Computed values

| Formula | Symmetry | measured | Theory | Remark | Result |
|---|---|---|---|---|---|
| Cs2CdCoO4 | P21/m | - | r2SCAN+U | - | largest atomic moment 2.93 μB; magnetisation 0.00 T; lead of parallel spins over the best other order -34 meV per magnetic atom |
| Sr2CoFeO6 | I4/mmm | SrFe0.5Co0.5O3 (alloy, Pm-3m): saturation moment per atom = 0.6 μB | r2SCAN+U | - | largest atomic moment 3.29 μB; magnetisation 0.72 T; size of the spin polarisation at Fermi level 65 %; lead of parallel spins over the best other order 73.2 meV per magnetic atom |
| NiPt3 | C2/m | - | DFT (PBEsol) | - | largest atomic moment 0.61 μB; magnetisation 0.26 T; size of the spin polarisation at Fermi level 23 %; lead of parallel spins over the best other order 14 meV per magnetic atom |
| NiO(OH) | Cmc21 | - | hybrid DFT (HSE06) | - | largest atomic moment 0.87 μB; magnetisation 0.00 T; lead of parallel spins over the best other order -3 meV per magnetic atom |
| Mn3CrO8 | P2/m | - | r2SCAN+U | - | largest atomic moment 2.59 μB; magnetisation 0.52 T; lead of parallel spins over the best other order -17 meV per magnetic atom |
| FeTi2O5 | Cc | - | r2SCAN+U | - | largest atomic moment 3.40 μB; magnetisation 0.00 T; lead of parallel spins over the best other order -16 meV per magnetic atom |
| MnNb4N5 | R-3m | - | DFT (r2SCAN) | - | largest atomic moment 3.39 μB; magnetisation 0.00 T; size of the spin polarisation at Fermi level 0.0 %; lead of parallel spins over the best other order -77 meV per magnetic atom |
| ZrCuAl | Imma | - | DFT (PBEsol) | - | largest atomic moment 0.33 μB; magnetisation 0.15 T; size of the spin polarisation at Fermi level 8 %; lead of parallel spins over the best other order 6 meV per magnetic atom |
| NiPd | P4/mmm | - | DFT (r2SCAN) | - | largest atomic moment 0.92 μB; magnetisation 0.46 T; size of the spin polarisation at Fermi level 69 %; lead of parallel spins over the best other order 5 meV per magnetic atom |
| Mn4Co4SiP3 | Pm | - | DFT (r2SCAN) | - | largest atomic moment 3.25 μB; magnetisation 1.14 T; size of the spin polarisation at Fermi level 60 %; lead of parallel spins over the best other order 26 meV per magnetic atom |
| double perovskite Ba2NiMoO6 | Fm-3m | ordered moment = 2.04 μB (for Ni, by neutron diffraction, on a powder) | r2SCAN+rVV10 | - | largest atomic moment 1.66 μB; magnetisation 0.00 T; lead of parallel spins over the best other order -28 meV per magnetic atom |
| V2SiO4 | P-3m1 | - | DFT (r2SCAN) | - | largest atomic moment 2.31 μB; magnetisation 0.00 T; lead of parallel spins over the best other order -165 meV per magnetic atom |
| Fe4HfN5 | P3m1 | - | DFT (r2SCAN) | - | largest atomic moment 3.27 μB; magnetisation 0.00 T; size of the spin polarisation at Fermi level 0.0 %; lead of parallel spins over the best other order -476 meV per magnetic atom |
| LiNiFeO3 | C2 | - | r2SCAN+U | - | largest atomic moment 3.96 μB; magnetisation 0.00 T; lead of parallel spins over the best other order -102 meV per magnetic atom |
| NaNiMn2O6 | Cm | - | DFT (PBE) | - | largest atomic moment 2.31 μB; magnetisation 0.49 T |
| Sr3EuS4 | Pm-3m | - | DFT (PBE) | - | largest atomic moment 6.78 μB; magnetisation 0.37 T; size of the spin polarisation at Fermi level 93 %; lead of parallel spins over the best other order 5 meV per magnetic atom |
| GdZn3P3 | P63/mmc | - | DFT (r2SCAN) | the magnetic order is undecided | largest atomic moment 6.98 μB; magnetisation 0.00 T; lead of parallel spins over the best other order -1 meV per magnetic atom |
| ScFeC | P42/mmc | - | DFT (r2SCAN) | - | largest atomic moment 1.85 μB; magnetisation 0.00 T; size of the spin polarisation at Fermi level 0.0 %; lead of parallel spins over the best other order -196 meV per magnetic atom |
| Fe2S3 | P-4 | - | DFT (r2SCAN) | - | largest atomic moment 3.20 μB; magnetisation 0.00 T |
| K2OsTaO6 | P4/mmm | - | DFT (r2SCAN) | - | largest atomic moment 1.07 μB; lead of parallel spins over the best other order -308 meV per magnetic atom |
| CrOF3 | Cm | - | r2SCAN+U | - | largest atomic moment 1.46 μB; magnetisation 0.14 T; lead of parallel spins over the best other order 2 meV per magnetic atom |
| BaNiSi2O6 | C2/c | - | r2SCAN+U | - | largest atomic moment 1.73 μB; magnetisation 0.00 T; lead of parallel spins over the best other order -1 meV per magnetic atom |
| U2C3N | C2/m | - | DFT (r2SCAN) | - | largest atomic moment 1.26 μB; magnetisation 0.00 T; size of the spin polarisation at Fermi level 0.0 % |
| EuPdSb | Pnma | - | DFT (PBE) | - | largest atomic moment 6.71 μB; magnetisation 0.00 T; size of the spin polarisation at Fermi level 0.0 %; lead of parallel spins over the best other order -10 meV per magnetic atom |
| Fe4Pt9Au3 | Pm-3m | - | DFT (r2SCAN) | - | largest atomic moment 3.57 μB; magnetisation 0.00 T; size of the spin polarisation at Fermi level 0.0 %; lead of parallel spins over the best other order -91.2 meV per magnetic atom |
| K3RuO3 | Cmcm | - | DFT (r2SCAN) | - | largest atomic moment 0.49 μB; magnetisation 0.00 T; lead of parallel spins over the best other order -2 meV per magnetic atom |
| FeSi2O5(OH) | P-1 | - | r2SCAN+U | - | largest atomic moment 4.05 μB; magnetisation 0.00 T; lead of parallel spins over the best other order -1 meV per magnetic atom |
| VNi2Be | Fm-3m | - | DFT (r2SCAN) | - | largest atomic moment 0.53 μB; magnetisation 0.34 T; size of the spin polarisation at Fermi level 41 %; lead of parallel spins over the best other order 10 meV per magnetic atom |
| Sr4Fe2Ga2O11 | Fmmm | - | r2SCAN+U | the magnetic order is undecided | largest atomic moment 3.54 μB; magnetisation 0.40 T; size of the spin polarisation at Fermi level 84 %; lead of parallel spins over the best other order 1.4 meV per magnetic atom |
| RbFeTe2 | C2/c | - | r2SCAN+rVV10 | - | largest atomic moment 3.33 μB; magnetisation 0.00 T |
| RbVWBr6 | P3m1 | - | r2SCAN+U+rVV10 | - | largest atomic moment 2.51 μB; magnetisation 0.00 T; lead of parallel spins over the best other order -144 meV per magnetic atom |
| LiFeO2 | C2/c | LiFeO2 (tetragonal, I41/amd): ordered moment = 4.5 μB (for Fe, 77 K) | DFT (r2SCAN) | - | largest atomic moment 3.86 μB; magnetisation 0.00 T; lead of parallel spins over the best other order -122 meV per magnetic atom |